Computed values

Ga2Ag2LaSr (P-3m1), +1.2% uniaxial strain parallel to [11-20] / vdW-DF-C09 / atomic volume: 24.2 Å3/atom
Fe3VSe4 (P-43m) / PET-OMat-S (machine-learned potential) / ΔE_f: -0.30 eV/atom
SrCaZn2Cl8 (I-4) / PET-MAD-S 1.6 (machine-learned potential) / G_VRH: 15.79 GPa / Young's modulus E in the Hill approximation: 41.91 GPa / frequency of the highest optical mode at Γ in the computed cell: 292.7 cm⁻¹ / mixing energy relative to SrZnCl4 and CaZnCl4 in the I41/a structure: 2.762 meV atom⁻¹ / Hill-averaged Poisson ratio: 0.327 / longitudinal wave velocity of the polycrystalline aggregate: 4.464 km/s
La2SH4 (R-3m), fixed Ac2SH4 cell / HSE / computed band gap: 2.82 eV
ZnCdCaS3 (Cm) / MS0 / ΔE_f: -1.15 eV/atom
I (P2/c), -2% biaxial strain in the (001) plane / DFT-LDA (remark: without LO-TO splitting) / highest-frequency Γ mode without LO–TO splitting: 152 cm⁻¹; vs observed: unstrained I (Cmce): highest zone-centre phonon 189.7 cm⁻¹ (Raman spectroscopy)
Pd2Cl5F3 (Cm) / GGA-PBEsol / ΔE_f: -0.66 eV/atom
ordered VTe0.5Se1.5 (P-3m1) / HSEsol / density of electronic states g(E) within roughly 0.4 eV on either side of the Fermi level: 0.227 states/eV per atom / DOS spin polarization near E_F: 42.98 % / maximum site-projected spin moment: 1.533 μ_B
rock-salt indium nitride / rev-vdW-DF2 / density of electronic states g(E) within roughly 0.4 eV on either side of the Fermi level: 0.190 states/eV per atom
Pt3Ni4Co2 (C2/m) / GGA-PBEsol / total magnetic moment per atom: 0.80 μ_B/atom
NbHfSi (Ima2) / PET-OMat-S (machine-learned potential) / softest optical mode frequency at q = 0 (negative if unstable): 114.1 cm⁻¹
Mo3Ru2Nb4 (P-3m1) / MACE-MPA-0 (machine-learned potential) / elastic constant C44: 111.1 GPa / Hill-averaged Poisson ratio: 0.341 / longitudinal wave velocity of the polycrystalline aggregate: 6.347 km/s / v_t (polycrystal): 3.118 km/s / θ_D from elastic constants: 411.2 K
Nb3Mo2 (Fmmm) / PET-OMAD-S (machine-learned potential) / atomic volume: 16.5 Å3/atom
Ti3C2N (P-3m1) / GFN1-xTB (tight binding) / atomic volume: 9.6 Å3/atom
In2NiCa (Cmcm) / MACE-MPA-0 (machine-learned potential) / atomic volume: 21.9 Å3/atom
GaAgPdPt (P4mm) / DFT-LDA / computed band gap: 0.00 eV
AlGa2B3N2P4 (Cm) / GGA-PBEsol / avg. 1NN shell distance (P site): 2.082 Å
GaSc2Y3N6 (P3m1) / GGA-PBEsol (remark: doubtful: the gap is so narrow that the bands may be inverted) / m_h* (harmonic average over directions): 0.557 m_0
SnNiRhCd (F-43m) / HSE / ΔE_f: -0.30 eV/atom
NbTaSi3As (Cm) / r2SCAN+SOC (remark: doubtful: it includes the strain energy of another functional's geometry) / ΔE_f: -0.12 eV/atom
η-Sn4Au (Ccce), -0.8% (001) biaxial strain / DFT-LDA / density of electronic states g(E) within roughly 0.2 eV on either side of the Fermi level: 0.442 states/eV per atom
B3PAsSb (Imm2), at 6 GPa / B1WC / computed direct gap E_g,dir: 1.327 eV
In2Ga3AlAs6 (Pmm2) / r²SCAN / ΔE_f: -0.44 eV/atom
CoKSe2 (R3m) / r²SCAN / length of lattice vector a: 3.669 Å / unit-cell parameter c: 21.88 Å / mass density: 4.999 g/cm³ / ⟨d_NN⟩: 2.631 Å